Computed values

Formula; Symmetry; Functional; Largest atomic magnetic moment [Bohr magnetons]; Magnetization [T]; Magnitude of the spin polarisation of the Fermi-level density of states [%]; Energy by which FM order is favored over the best competing order [meV per magnetic atom]; observed
L10 iron palladium; P4/mmm, #123; OFR2; 3.03; 1.44; 57; 76; "ordered moment = 3.01 μB (for Fe, extrapolated from room temperature to 0 K, by neutron diffraction); FePd (L1_0, P4/mmm): saturation magnetisation = 1.382 T (298 K)"